First-principles data

Experiment gives Zn0.8Mg0.2O (P63mc) an electron affinity of 3.7 eV (film, UPS and UV-vis Tauc gap).
Task: estimate the HSEsol result for the (100) face of monoclinic Zn4MgO5 (space group #12) (8.7 Å film).
Answer: electron affinity 4.68 eV

Q: What does DFT (PBE) give for the (010) face of orthorhombic CdAs (space group #61) (11.7 Å film)?
A: The electron affinity is 4.10 eV.

Task: estimate the DFT (PBE) result for a (001) slab of tritantalum pentanitride (Ta3N5) (about 10 Å thick, with Sb for the outermost Ta).
Answer: electron affinity 4.41 eV

Task: estimate the vdW-DF2 result for the (100) surface of matlockite-type SrFCl (space group P4/nmm) (10.4 Å film).
Answer: electron affinity 1.27 eV

Q: What does PBE+D3(BJ) give for the (100) face of tetragonal CdBaPF (space group #129) (10.9 Å film)?
A: The electron affinity is 2.55 eV.

Q: What does PBE+D3 give for the (010) face of monoclinic SiGe2N4 (space group #11) (7.6 Å film)?
A: The electron affinity is 4.88 eV.

Q: What does HSE06 hybrid DFT give for the (100) face of orthorhombic ZnHg2Te3 (space group #44) (9.1 Å film)?
A: The electron affinity is 4.02 eV.

Task: estimate the DFT (PBE) result for the (100) face of tetragonal Na5ClBr4 (space group #139) (4.2 Å film).
Answer: electron affinity 2.30 eV

Task: estimate the LAK result for the (010) face of monoclinic AlGaInP3 (space group #8) (6.0 Å film).
Answer: electron affinity 4.70 eV

Task: estimate the DFT (PBEsol) result for the (010) face of arsenopyrite iron sulfarsenide (14.0 Å film) (remark: doubtful).
Answer: electron affinity 4.74 eV

Experiment gives HgTe (F-43m) an electron affinity of 5.5 eV.
Task: estimate the DFT (PBEsol) result for the (110) surface of HgTe (space group F-43m) (6.9 Å film).
Answer: electron affinity 4.14 eV

Task: estimate the PBE+D3(BJ) result for a two-dimensional structure of monoclinic IrTiBr6 (space group #5) (1 layer).
Answer: electron affinity 4.71 eV